r2SCAN+U, at the ground state's structure gives Y₃AlO₆ (space group Cmc2₁, no. 36) an estimated depth of Ce³⁺'s 5d level below the conduction band of 0.81 eV. r2SCAN predicts that Al₁₅RhGe₁₆O₄₈ (space group P312, no. 149) has a net magnetic moment of 0.00 μB/atom. r2SCAN, against HSE06's band edges gives interstitial Au in MgGa2GeN4 (space group I-42m) a defect's deepest level, from the nearer band edge of 0.65 eV. r2SCAN gives the (001) surface of Ag₂Te₄O₁₁ (space group P-1, no. 2) a semilocal electron affinity of 4.00 eV and a semilocal ionisation energy of 5.97 eV. r2SCAN gives Ca₁₂(SeO)(O₂)₅F₁₂ (space group P1, no. 1) a density of 3.24 g/cm³, an energy above competing phases of 198 meV/atom and a cohesive energy of 5.05 eV/atom. HSE06 gives Ge(TeO₃)₂ (space group P2₁/c, no. 14) a calculated least direct gap of 5.45 eV. DD-r2SCANH with spin-orbit coupling predicts that argutite (germanium oxide) has a calculated band gap of 5.07 eV. Experimentally, GeO2 (P42/mnm) has a band gap of 4.6 eV (rutile, single crystal, spectroscopic ellipsometry). r2SCAN gives orthorhombic BaSi2 (space group Pnma) a calculated band gap of 1.03 eV. Measurements on it find a band gap of 1.3 eV.